We ran PBE+D3 on bismuthinite (Bi2S3) (Pnma) (-2.4% biaxial strain in the (001) plane) and found that its calculated band gap E_g is 1.23 eV. Experiment gives unstrained Bi2S3 (orthorhombic, Pnma) a band gap of 1.3 eV.
We ran MACE-MPA-0 (machine-learned potential) on Si2GeP4 (P21/m, monoclinic) and found that its lowest optical phonon frequency at Γ (imaginary shown as negative) is -104.1 1/cm.
We ran DFT (PBEsol) on an ultrathin sheet of Hf2SnTiS8 and found that its hole effective mass (harmonic mean over directions) is 0.329 m_0.
We ran GW (G0W0@PBE) on GaN (gallium mononitride) (under uniaxial strain of +1% in the [1-100] direction) and found that its calculated lowest direct bandgap is 2.468 eV. As measured, unstrained GaN (P63mc) has a band gap of 3.4 eV (bulk).
We ran HSE06@PBE on YTaO4 (yttrium orthotantalate) (P-4m2, tetragonal) (at p = 7.5 GPa) and found that its calculated band gap E_g is 4.34 eV. Experiment gives YTaO4 (P2/c) an optical gap of 5.1 eV (at an unstated temperature, from absorption and luminescence, on a powder).
When Ir2ZnSi2 (P-3m1, trigonal) (biaxial ε_∥ = +1%, (0001) plane) is calculated with DFT (PBE), the D(E) averaged from about 0.2 eV below to about 0.2 eV above E_F is 0.318 states/eV per atom and the E_strain is 0.568 meV atom⁻¹.
When an ultrathin sheet of W3Se5S (strained +2% along both in-plane axes) is calculated with HSE06@PBE, the calculated band gap E_g is 1.98 eV.
We ran DFT (PBEsol) on an ultrathin sheet of Hf3S5Te (strained +3% along both in-plane axes) and found that its calculated lowest direct bandgap is 1.569 eV.
We ran PET-MAD-S 1.6 (machine-learned potential) on silver subfluoride (Ag2F) (P-3m1, trigonal) and found that its cell volume per atom is 14.8 Å³/atom. In the lab, Ag2F (P-3m1) shows a volume of 14.56 Å³/atom (diffraction).
When SrPbTiSnO6 (Pmmm, orthorhombic) is calculated with MACE-MPA-0 (machine-learned potential) (remark: without LO-TO splitting), the highest-frequency Γ mode without LO–TO splitting is 737 1/cm.
We ran DFT (PBE) on ZrSiC2 (R3m) and found that its average electron effective mass is 0.49 m_0.
We ran DFT (PBEsol) on Pb2ZrSnO6 (I4mm, tetragonal) and found that its cell volume per atom is 14.0 Å³/atom.